ZrTiAg2In2 (#115) was studied in hybrid DFT (HSE06), where its maximum zone-centre phonon frequency ω_max of the modelled cell equals 210.8 cm^-1 and its ZrAgIn–TiAgIn mixing energy (F-43m endmembers as reference) equals 10.71 meV/atom.
Within B3LYP, CsRbHfCl2I4 (#8) is found to have a computed band-gap energy of 3.5 eV.
Within vdW-DF3-opt2, ordered Al0.5Ga0.5N (#26) is found to have a volume of 11 Å³/atom.
Within SOGGA, Rh2Ni3 (#139) is found to have a computed band-gap energy of 0.0 eV.
Cu6Ge2S (#189) was studied in DFT (r2SCAN), where its volume equals 13 Å³/atom.
Within HSE12s, CaSrSi (F-43m) is found to have a computed band-gap energy of 0.8 eV.
Within SCAN+rVV10, GaAlSb2 (R3m) is found to have a computed minimum direct band gap of 0.553 eV.
YSc2AlN4 (#160) was studied in DFT-PBEsol, where its formation energy equals -1.7 eV atom⁻¹.
ramsdellite TiO2 (Pnma) was studied in hybrid DFT (HSE06), where its lattice parameter a equals 9.428 Å, its lattice parameter b equals 2.954 Å, its c-axis lattice parameter equals 4.893 Å, its theoretical density equals 3.893 g cm⁻³, its avg. NN distance r_NN equals 1.884 Å and its minimum first-shell distance around Ti equals 1.877 Å. Measurements on TiO2 (Pnma) find a = 9.459, b = 2.958, c = 4.902 Å (diffraction, on the paper's own axes) and a density of 3.87 g/cm³ (TiO2-R (ramsdellite)).
K2H2Te (#15) was studied in DFT-PBEsol (remark: without LO-TO splitting), where its ω_max(Γ) equals 4004 cm^-1.
Zr2CO (R3m) was studied in OFR2, where its volume equals 13 Å³/atom.
Na3ReO4 (#121) was studied in r2SCAN+D3(BJ), where its minimum optical phonon frequency ω_min at the Γ point (imaginary modes negative) equals 118.3 cm^-1, its orientationally averaged electronic relative permittivity ε_r,∞ equals 3.189, its direction-averaged n(0) equals 1.786 and its Δn (n_e − n_o) equals -0.098.
Within DFT (r2SCAN), Na2YScSe4 (#10) is found to have a static dielectric constant κ of 15.
Within MACE-MPA-0 (machine-learned potential), LaCeIr2Ga6 (#38) (-1% biaxial strain in the (001) plane) is found to have a strain energy of 0.820 meV/atom and a mean in-plane normal stress in the tension-positive convention of -0.684 GPa.
Within DFT-PBEsol, Au2SbCuIn2 (#115) is found to have a minimum optical phonon frequency ω_min at the Γ point (imaginary modes negative) of 29.16 cm^-1.
Within SevenNet-l3i5 (machine-learned potential), CsNa2ScP2O8 (#164) is found to have a Hill shear modulus of 38.28 GPa, a modulus of elasticity (Hill average) of 96.34 GPa, an elastic stiffness constant C11 of 140.5 GPa, an elastic stiffness constant C12 of 57.17 GPa, an elastic stiffness constant C13 of 41.88 GPa and an elastic stiffness constant C33 of 73.45 GPa.